Benchmark for cubic Laves phase LaRu2

### Volume
| source | value | notes |
|---|---|---|
| r²SCAN+rVV10 | 18.64 Å³/atom | calculated |
| PBE0 | 18.65 Å³/atom | calculated |
| r²SCAN+D3 | 18.58 Å³/atom | calculated |
| revTPSS | 18.45 Å³/atom | calculated |
| DFT (LDA) | 17.88 Å³/atom | calculated |
| DFT-PBE | 19.11 Å³/atom | calculated |
| r²SCAN0 | 19.29 Å³/atom | calculated |
| PBE+D3 | 18.49 Å³/atom | calculated |
| hybrid DFT (HSE06) | 18.59 Å³/atom | calculated |
| DFT (r2SCAN) | 18.87 Å³/atom | calculated |
| DFT-PBEsol | 18.3 Å³/atom | calculated |
| MACE-MPA-0 (a learned potential that was trained on PBE), at its own relaxed structure and not DFT's | 19.06 Å³/atom | calculated |
| SevenNet-0 (machine-learned potential) | 19.22 Å³/atom | calculated |
| PET-OMAD-S (machine-learned potential) | 18.39 Å³/atom | calculated |
| measured | 19.10 Å³/atom | diffraction |
| measured | 19.49 Å³/atom | diffraction |
| measured | 19.05 Å³/atom | diffraction |

### Band gap
| source | value | notes |
|---|---|---|
| DFT-PBE | 0.00 eV | calculated |
| DFT (r2SCAN) | 0.00 eV | calculated |
| r²SCAN+rVV10 | 0.00 eV | calculated |
| DFT-PBEsol | 0.00 eV | calculated |
| PBE+SOC | 0.00 eV | calculated |
| optPBE-vdW | 0.00 eV | calculated |
| WC | 0.00 eV | calculated |
| DFT (LDA) | 0.00 eV | calculated |
| SCAN | 0.00 eV | calculated |
| hybrid DFT (HSE06) | 0.00 eV | calculated |
| PBEsol+SOC | 0.00 eV | calculated |
| measured | 0 eV | a metal, no gap |

### Lattice constant a
| source | value | notes |
|---|---|---|
| r²SCAN+rVV10 | 7.648 Å | calculated |
| rVV10 | 7.791 Å | calculated |
| BLYP | 7.857 Å | calculated |
| r²SCAN+D3 | 7.64 Å | calculated |
| MS2 | 7.624 Å | calculated |
| PBE+D3 | 7.627 Å | calculated |
| optB88-vdW | 7.71 Å | calculated |
| DFT (LDA) | 7.543 Å | calculated |
| PBE0 | 7.649 Å | calculated |
| DFT-PBE | 7.711 Å | calculated |
| DFT-PBEsol | 7.599 Å | calculated |
| revPBE | 7.751 Å | calculated |
| DFT (r2SCAN) | 7.688 Å | calculated |
| revTPSS | 7.622 Å | calculated |
| measured | 7.703 Å | diffraction |